First-principles data

At the DFT (LDA) level, zirconium oxysulfide in P-4m2 (remark: doubtful: it relaxed to a cell whose proportions differ from the given one's by over 8%) shows a volume per atom of 18 A^3/atom. As measured, ZrOS (P213) has a volume of 15.40 Å³/atom (diffraction).
At the DFT-PBEsol level, ZrTiN2 in P4/mmm shows a mass per unit volume of 6.479 g/cm3, an average nearest-neighbour interatomic distance of 2.200 angstrom, a length of lattice vector a of 3.120 angstrom, a unit cell dimension c of 4.400 angstrom and a d_min(Ti–any atom) of 2.200 angstrom.
At the DFT-PBE level, ZnSnO2 in Imma (under an applied pressure of 6 GPa) shows a volume per atom of 15 A^3/atom.
At the PET-OMat-S (machine-learned potential) level, RbBi in P4/mmm shows a volume per atom of 38 A^3/atom.
At the GW (G0W0 from PBE) level, zinc silicon nitride in R3m shows a calculated minimum vertical band gap of 1.814 eV.
At the HSE06@PBE level, a sheet of InGaSSe (+1.2% uniaxial strain in its plane, at right angles to a shortest lattice vector) (remark: doubtful) shows an ionisation energy of 6.6 eV.
At the DFT-PBEsol level, cuprite-type silver oxide (under biaxial strain of +0.8% in the (001) plane) shows a strain energy of 0.013 meV per atom and a direction-averaged in-plane stress σip (positive for tension) of 0.033 GPa.
According to DFT-PBEsol, Pt2AgZn in P4/mmm has an average nearest-neighbour interatomic distance of 2.673 angstrom, a length of lattice vector a of 2.821 angstrom, a unit cell dimension c of 7.468 angstrom and an avg. NN distance at the Ag site (12 neighbors) of 2.837 angstrom.
According to DFT-PBE, Au3CuI4 in R-3m has a DOS near EF (about ±0.2 eV) of 0.448 states/eV per atom.
According to PW91, GeSn6C in Pm has a DOS near EF (about ±0.2 eV) of 0.241 states/eV per atom.
At the SCAN level, selenium in P3121 (under biaxial strain of +1.5% in the (0001) plane) shows a directionally averaged hole effective mass (harmonic mean) of 0.273 mₑ. Measurements on unstrained Se (trigonal, P3121) find a hole mass of 1.4 m_e (density-of-states).
At the DFT (LDA) level, perovskite cesium calcium fluoride ((001) plane strained biaxially by +3%, remaining dimensions unchanged) shows an average electron effective mass of 0.46 mₑ.
At the HSE06@PBE level, Al3PAs2 in P3m1 (under biaxial strain of +1% in the (11-20) plane) shows a calculated minimum vertical band gap of 2.594 eV.
At the DFT-PBE level, GeSi3 in Fmm2 (under biaxial strain of +2% in the (100) plane) shows a longest center-to-vertex distance in the Ge coordination polyhedron of 2.490 angstrom and a lattice strain Δd/d0 of the (100) planes of -0.798 %.
According to PET-OMat-S (machine-learned potential), RuPt2NiGe4 in Pm (-1.5% strain applied along the [010] axis) has a volume per atom of 16 A^3/atom.
At the PET-OMat-S (machine-learned potential) level, TaAl in P4/mmm shows a volume per atom of 17 A^3/atom.